DFT results

crystal & symmetry & method & remark & result & experimental value \\
\hline
LuNi & Pnma & BLYP & - & E$_{form}$ -0.60 eV per atom & formation enthalpy -95 kJ/mol, or -0.49 eV per atom (give or take 0.023, by high-temperature direct synthesis calorimetry) \\
α-Fe2O3 & R-3c & BEEF-vdW & - & E$_{form}$ -1.33 eV per atom & formation enthalpy -825.5 kJ/mol, or -1.711 eV/atom (298 K) \\
orthorhombic Ta$_{3}$N$_{5}$ & - & PBE & - & lattice parameter a 3.902 Å; b lattice parameter 10.310 Å; c 10.344 Å & a = 3.893, b = 10.264, c = 10.264 Å (diffraction, on the paper's own axes) \\
orthorhombic Ce1 Si1 & Pnma, orthorhombic & optB86b-vdW & - & spin moment of cerium 0.65 Bohr magnetons & - \\
tetragonal Ho1 O4 P1 & I4$_{1}$/amd, tetragonal & PBE0 & - & compression modulus 152 GPa & bulk modulus 152 GPa (zircon, single crystal, 300 K, high-pressure single-crystal XRD) \\
cubic Ca3 Fe2 O12 Si3 & Ia$\bar{3}$d, cubic & vdW-DF2 & - & E$_{form}$ -2.82 eV per atom & formation enthalpy -5778.1 kJ/mol, or -2.9943 eV/atom (andradite, 298.15 K) \\
trigonal Se & P3221 & r2SCAN+rVV10 & - & high-frequency dielectric constant ε$_{∞}$ 10.8 & electronic permittivity 7.7 (trigonal, in the basal plane) \\
fluorite CdF$_{2}$ & Fm$\bar{3}$m, cubic & AM05 & - & calculated band gap 3.01 eV & band gap 8.0 eV (approximate value) \\
9R-BaRuO$_{3}$ & R$\bar{3}$m, rhombohedral & optB88-vdW & - & spin moment of ruthenium 0.41 Bohr magnetons & - \\
paramelaconite (Cu$_{4}$O$_{3}$) & - & RPBE & in its own antiferromagnetic order & net spin moment 0.00 μ_B/atom & - \\
rhombohedral Na$_{3}$Li(SO$_{4}$)$_{2}$·6H$_{2}$O & R3c, rhombohedral & AM05 & - & calculated band gap 5.36 eV & - \\
Cs3Nb2AsSe11 & Cc & AM05 & - & E$_{form}$ -0.76 eV per atom & - \\